At the mBEEF level, Mg<sub>3</sub>Rh<sub>4</sub>Al [P4/mmm, no. 123] shows an average volume per atom of 14.1 A^3/atom.
According to rigid-ion Morse (force field), monoclinic ZrO<sub>2</sub> [P2<sub>1</sub>/c, no. 14] has an average volume per atom of 11.8 A^3/atom. Measurements on it find a volume of 11.74 Å³/atom (diffraction).
At the r2SCAN meta-GGA level, W<sub>2</sub>RuPt [P4/mmm, no. 123] shows an average volume per atom of 14.9 A^3/atom.
According to PET-OMAD-S+D3(BJ) (machine-learned potential), beta-NaFeO2-type MgSnN<sub>2</sub> has an average volume per atom of 13.6 A^3/atom.
At the MS1 level, CaZrF6 [Cmme] shows an average volume per atom of 13.1 A^3/atom.
According to SevenNet-l3i5 (machine-learned potential), AlW<sub>2</sub>C<sub>2</sub> [Immm, no. 71] (remark: doubtful: it relaxed to a cell whose proportions differ from the given one's by over 8%) has an average volume per atom of 11.7 A^3/atom.
At the DFT-LDA level, AgCu<sub>2</sub>Al<sub>2</sub> [P3m1, no. 156] shows an average volume per atom of 14.5 A^3/atom.
At the rVV10 level, CH<sub>4</sub> [I-43m, no. 217] (at 1 GPa) (remark: doubtful: two programs disagree under rVV10) shows an average volume per atom of 7.7 A^3/atom.
According to r2SCAN meta-GGA, In4Sb3P [Cm] has an average volume per atom of 32.7 A^3/atom.
At the r2SCAN meta-GGA level, Lu<sub>5</sub>ScWO<sub>12</sub> [P1, no. 1] shows an average volume per atom of 12.6 A^3/atom.
At the vdW-DF-cx level, SnBi<sub>2</sub>Se<sub>2</sub>Te<sub>2</sub> [R3m, no. 160] (-0.8% biaxial strain in the (0001) plane) shows an average volume per atom of 31.4 A^3/atom.
According to PET-MAD-S 1.6 (machine-learned potential), Na<sub>2</sub>HfBr<sub>6</sub> [C2/m, no. 12] has an average volume per atom of 31.3 A^3/atom.
At the HSE06 hybrid DFT level, CuAu<sub>2</sub>AgIn [P3m1, no. 156] shows an average volume per atom of 19.1 A^3/atom.
According to r2SCAN+rVV10, Mg2Cd2S3Se [R3m] has an average volume per atom of 24.6 A^3/atom.
According to optPBE-vdW, Na2LiFe3O6 [C2/m] has an average volume per atom of 10.4 A^3/atom.
At the SCAN0 level, InN [F-43m] (+0.8% biaxial strain in the (001) plane) shows an average volume per atom of 15.3 A^3/atom. When unstrained InN (P63mc) is measured, the volume is 15.39 Å³/atom (diffraction).
According to r2SCAN+rVV10, CoPt<sub>2</sub>Pd [P4/mmm, no. 123] has an average volume per atom of 14.0 A^3/atom.
According to DFT-LDA, MgCd<sub>6</sub>SeTe<sub>6</sub> [R3m, no. 160] has an average volume per atom of 32.5 A^3/atom.
According to DFT (PBEsol), ordered AlP<sub>0.5</sub>Sb<sub>0.5</sub> [Pmc2<sub>1</sub>, no. 26] (at 6 GPa) has an average volume per atom of 22.7 A^3/atom.
At the DFT-LDA level, MgBeZn<sub>2</sub>S<sub>4</sub> [P3m1, no. 156] shows an average volume per atom of 18.1 A^3/atom.
At the TPSSh level, InCl [Cmcm, no. 63] shows an average volume per atom of 29.4 A^3/atom. In the lab, InCl (P213) shows a volume of 29.56 Å³/atom (diffraction).
At the r2SCAN-L level, ordered Cd<sub>0.5</sub>Mg<sub>0.5</sub>S [Pmn2<sub>1</sub>, no. 31] (+2.4% uniaxial strain along [001]) shows an average volume per atom of 23.9 A^3/atom.
According to SCAN+rVV10, HfPtSe<sub>2</sub>Te<sub>2</sub> [Cm, no. 8] has an average volume per atom of 25.8 A^3/atom.
At the r2SCAN meta-GGA level, Na<sub>2</sub>AgAsO<sub>4</sub> [I-4, no. 82] shows an average volume per atom of 13.9 A^3/atom.
At the optB86b-vdW level, ordered Hg<sub>0.25</sub>Zn<sub>0.75</sub>Se [P-43m, no. 215] shows an average volume per atom of 24.6 A^3/atom.
According to HISS, Ta2CrRu [P4/mmm] has an average volume per atom of 15.0 A^3/atom.
At the rSCAN level, MgCd<sub>2</sub>Sn [P4/mmm, no. 123] shows an average volume per atom of 22.6 A^3/atom.
According to r2SCAN+rVV10, Co4NbV3 [I4/mmm] has an average volume per atom of 12.0 A^3/atom.
According to PET-OMAD-S (machine-learned potential), NbPtGa [F-43m, no. 216] (+2% uniaxial strain along [001]) has an average volume per atom of 18.1 A^3/atom.
At the r2SCAN meta-GGA level, La<sub>3</sub>In<sub>2</sub>Ga [P-3m1, no. 164] (+0.75% uniaxial strain along [11-20]) shows an average volume per atom of 29.7 A^3/atom.
According to PET-OMAD-S (machine-learned potential), Ca<sub>3</sub>PbS<sub>4</sub> [P4/mmm, no. 123] (at 6 GPa) has an average volume per atom of 21.4 A^3/atom.
At the r2SCAN+rVV10 level, SnZn<sub>4</sub>Se<sub>4</sub>Te [R3m, no. 160] shows an average volume per atom of 26.2 A^3/atom.